Calculated properties

* monoclinic Cr5Ga (space group C2/m): HSE06+D3 theoretical bandgap 0.30 eV
* LuAgF4 (space group I4/mcm): HSE06 with spin-orbit coupling ΔEg (smallest vertical gap minus band gap, HSE06 with SOC) 0.27 eV, SOC-induced band gap narrowing (HSE06) 0.05 eV
* cubic FeSbTi (space group F-43m): GGA-PBE volume 17.7 Å3/atom
* orthorhombic Ge4Ir4U3 (space group Immm): r²SCAN volume 19.0 Å3/atom
* orthorhombic EuO6SrTi2 (space group Cmmm): r²SCAN crystallographic density Dx 6.03 g/cm3, energy relative to competing phases 4 meV/atom, cohesive energy per atom 6.49 eV atom⁻¹, DOS at the Fermi level 0.31 per eV per atom
* tetragonal GaPt3 (space group P4/mmm): r²SCAN formation energy -0.37 eV atom⁻¹; vs measured: GaPt3 (Pm-3m): formation enthalpy = -165 kJ/mol (powder, direct synthesis calorimetry at 1373 K)
* orthorhombic BaCuGdSe3 (space group Cmcm): GGA-PBE volume 26.6 Å3/atom; vs measured: volume = 25.84 Å³/atom (153 K, diffraction)
* rhombohedral Li2MgN4Th2 (space group R-3m): HSE06+D3 theoretical lowest direct bandgap 3.01 eV, crystallographic density Dx 7.87 g/cm3, energy relative to competing phases 56 meV/atom
* tetragonal CuIn5Po8 (space group P-42m): r2SCAN+rVV10 formation energy -0.23 eV atom⁻¹
* hexagonal BiRbS2 (space group P63/mmc): r²SCAN crystallographic density Dx 5.12 g/cm3, energy relative to competing phases 29 meV/atom, cohesive energy per atom 3.12 eV atom⁻¹
* tetragonal AlRbTe2 (space group I4/mcm): GGA-PBE net magnetization 0.00 μB/atom
* tetragonal molybdenum trichloride oxide (space group P42/mnm): r2SCAN+rVV10 formation energy -1.40 eV atom⁻¹; vs measured: MoOCl3 (phase not stated): formation enthalpy = -623.08 kJ/mol
* hexagonal elpasolite Cs2F6GaNa: r²SCAN crystallographic density Dx 4.65 g/cm3, energy relative to competing phases -41 meV/atom, cohesive energy per atom 4.13 eV atom⁻¹
* monoclinic BBeH5 (space group C2): r²SCAN net magnetization 0.00 μB/atom
* K4BeMnS4 (space group P42/mmc): r²SCAN formation energy -1.27 eV atom⁻¹
* tetragonal H5MgSc (space group P4/mmm): r²SCAN net magnetization 0.00 μB/atom